{"formula": "Br1 Ca1 H1 S1", "sg": "P63mc, no. 186", "xc": "r2SCAN+rVV10", "formation energy from the elements [eV atom⁻¹]": -1.52}
{"formula": "Ge1 O6 Sr2 Zr1", "sg": "Fm-3m, no. 225", "xc": "DFT-r2SCAN", "density ρ [g/cm^3]": 5.81, "cohesive energy per atom [eV atom⁻¹]": 6.07}
{"formula": "Ag1 Cl6 Cs2 Cu1", "sg": "Fm-3m, no. 225", "xc": "r2SCAN+rVV10", "formation energy from the elements [eV atom⁻¹]": -1.44}
{"formula": "CoFeMoO6", "sg": "P42nm", "xc": "r2SCAN+rVV10", "cell volume per atom [Å3/atom]": 9.9}
{"formula": "Mg2 O4 Si1", "sg": "Cmc21, no. 36", "experiment": "Mg2 O4 Si1 (forsterite, Pnma): density 3.22 g/cm³ (specific gravity)", "xc": "DFT-r2SCAN", "density ρ [g/cm^3]": 3.85, "decomposition energy ΔE_d (compound minus competing phases) [meV per atom]": 208, "cohesive energy per atom [eV atom⁻¹]": 5.65}
{"formula": "Lu1 Rb1 S2", "sg": "P63/mmc, no. 194", "experiment": "Lu1 Rb1 S2 (R-3m): volume 26.25 Å³/atom (293 K, diffraction)", "xc": "r2SCAN+rVV10", "cell volume per atom [Å3/atom]": 25.9}
{"formula": "Br2 I1 La1", "sg": "Cmcm, no. 63", "xc": "r2SCAN+rVV10", "density ρ [g/cm^3]": 5.45, "decomposition energy ΔE_d (compound minus competing phases) [meV per atom]": 12, "cohesive energy per atom [eV atom⁻¹]": 4.27}
{"formula": "Gd1 Ru4 Si3 W1", "sg": "P4/nmm, no. 129", "xc": "DFT-r2SCAN", "incompressibility [GPa]": 199}
{"formula": "F6 Mo1 Ru1", "sg": "Fm-3m, no. 225", "xc": "r2SCAN+U", "formation energy from the elements [eV atom⁻¹]": -2.24}
{"formula": "LiCoN", "sg": "Pnma", "xc": "r2SCAN+rVV10", "formation energy from the elements [eV atom⁻¹]": -0.27}
{"formula": "tetragonal CoSe", "sg": "P4/nmm, no. 129", "xc": "DFT-r2SCAN", "site magnetic moment (max.) [Bohr magnetons]": 1.66, "magnetization [T]": 0.00, "unsigned degree of spin polarisation at E_F [%]": 0.0, "energy change from FM to the most stable non-FM ordering [meV per magnetic atom]": -73}
{"formula": "Ti2Fe3Sb2", "sg": "R3m", "xc": "r2SCAN+rVV10", "calculated electronic band gap [eV]": 0.72}
{"formula": "FeSc3O6", "sg": "R32", "xc": "r2SCAN+U", "site magnetic moment (max.) [Bohr magnetons]": 3.96, "magnetization [T]": 0.00, "energy change from FM to the most stable non-FM ordering [meV per magnetic atom]": -95}
{"formula": "Br2 Cl2 Ga1 Na1", "sg": "Cmcm, no. 63", "xc": "r2SCAN+rVV10", "formation energy from the elements [eV atom⁻¹]": -1.45}
{"formula": "Be1 O5 Sr1 Y2", "sg": "P-1, no. 2", "xc": "DFT-r2SCAN", "calculated E_g^dir [eV]": 4.52}
{"formula": "C4H8O5S", "sg": "Cm, no. 8", "xc": "r2SCAN+D4", "formation energy from the elements [eV atom⁻¹]": -0.53}
{"formula": "Al1 Mn1 O3", "sg": "Pna21, no. 33", "xc": "DFT-r2SCAN", "cell volume per atom [Å3/atom]": 9.9}
{"formula": "Mn5 N3", "sg": "I4/mmm, no. 139", "xc": "DFT-r2SCAN", "density ρ [g/cm^3]": 6.13, "cohesive energy per atom [eV atom⁻¹]": 4.32, "D(E_F) [per eV per atom]": 0.307}
{"formula": "Fe3 O4 Zn1", "sg": "P42/mmc, no. 131", "xc": "r2SCAN+U", "cell volume per atom [Å3/atom]": 12.1}
{"formula": "PbSn3Te4", "sg": "Pm-3m", "xc": "DFT-HSE06", "calculated electronic band gap [eV]": 0.22}
{"formula": "antiperovskite Sm3SnN", "xc": "DFT-r2SCAN", "cell volume per atom [Å3/atom]": 23.8}
{"formula": "Cl1 H3 Mg2 O3", "sg": "R-3m, no. 166", "experiment": "(Mg(OH)2)3MgCl2 (phase not stated): formation enthalpy -3462.2 kJ/mol (298 K)", "xc": "DFT-PBE", "formation energy from the elements [eV atom⁻¹]": -1.80}
{"formula": "Ce2Co5B2", "sg": "R-3m", "xc": "DFT-PBE", "density ρ [g/cm^3]": 8.89, "decomposition energy ΔE_d (compound minus competing phases) [meV per atom]": -11, "cohesive energy per atom [eV atom⁻¹]": 5.59, "D(E_F) [per eV per atom]": 0.76}
{"formula": "Co1 Ni5 V1", "sg": "Cm, no. 8", "xc": "DFT-r2SCAN", "remark": "the magnetic order is undecided", "net spin moment [μB per atom]": 0.48}
{"formula": "ordered Ba0.5Sr0.5Be2P2", "sg": "P4/mmm, no. 123", "xc": "DFT-r2SCAN", "formation energy from the elements [eV atom⁻¹]": -0.85}
{"formula": "Bi4 Ce3 Pd3", "sg": "I-43d, no. 220", "xc": "DFT-r2SCAN", "density ρ [g/cm^3]": 10.14, "decomposition energy ΔE_d (compound minus competing phases) [meV per atom]": 33, "cohesive energy per atom [eV atom⁻¹]": 4.23, "D(E_F) [per eV per atom]": 0.89}
{"formula": "Ba1 C1 O3", "sg": "P63mc, no. 186", "experiment": "Ba1 C1 O3 (Pnma): volume 15.19 Å³/atom (diffraction)", "xc": "DFT-r2SCAN", "cell volume per atom [Å3/atom]": 15.1}
{"formula": "LiVMoO6", "sg": "Cm", "xc": "DFT-HSE06", "calculated electronic band gap [eV]": 4.19}
{"formula": "Bi1 Mg1 O6 Pd1 Rb1", "sg": "P312, no. 149", "xc": "DFT-r2SCAN", "net spin moment [μB per atom]": 0.00}
{"formula": "As1 Mn2", "sg": "P4/nmm, no. 129", "xc": "DFT-r2SCAN", "density ρ [g/cm^3]": 6.52, "cohesive energy per atom [eV atom⁻¹]": 3.47, "D(E_F) [per eV per atom]": 0.42}
{"formula": "KAuCl2", "sg": "I4/mcm", "xc": "DFT-r2SCAN", "r2SCAN high-frequency relative permittivity": 3.32}
{"formula": "Mn2NiGe2", "sg": "Pmma", "xc": "DFT-r2SCAN", "site magnetic moment (max.) [Bohr magnetons]": 3.64, "magnetization [T]": 1.09, "unsigned degree of spin polarisation at E_F [%]": 21, "energy change from FM to the most stable non-FM ordering [meV per magnetic atom]": 6}